First-principles data

## CsFeOSe (P4_1)
r2SCAN results
maximum local magnetic moment: 3.28 μ_B
volume magnetization μ_0M: 0.00 T
energy of the lowest non-ferromagnetic order relative to the ferromagnetic state: -516 meV per magnetic atom

## CrO5VZn (C2/c)
r2SCAN+U results
formation energy from the elements: -2.2 eV atom⁻¹

## Sr2IrH5 (I4mm)
HSE06 results
computed bandgap: 1.2 eV

## MgRhIn (Pmmm)
PBE results
theoretical density: 6.44 g/cm^3
energy above the convex hull of competing phases: -29 meV/atom
cohesive energy of the solid: 3.60 eV atom⁻¹
DOS(E_F): 0.34 per eV per atom

## ClISn (Pnma)
r2SCAN+rVV10 results
computed bandgap: 2.8 eV

## MoH2S2 (P-6m2)
GW (G0W0 from r2SCAN) results
computed bandgap: 2.1 eV

## orthorhombic Bi2Se3 (Pnma)
r2SCAN+D4 results
volume per atom: 29 Å³/atom
observed: volume = 28.11 Å³/atom (diffraction)

## B2H7K (Pmn2_1)
PBE results
volume per atom: 12 Å³/atom

## Lu2Se3 (C2/m)
r2SCAN+rVV10 results
theoretical density: 7.65 g/cm^3
cohesive energy of the solid: 5.48 eV atom⁻¹

## SrScCl5 (C2/c)
r2SCAN results
volume per atom: 30 Å³/atom

## Cl2SSr2 (P6_3mc)
r2SCAN results
magnetic moment: 0.0 μB per atom

## Cr2CsOS2 (Pmma)
r2SCAN+rVV10 results
magnetic moment: 0.0 μB per atom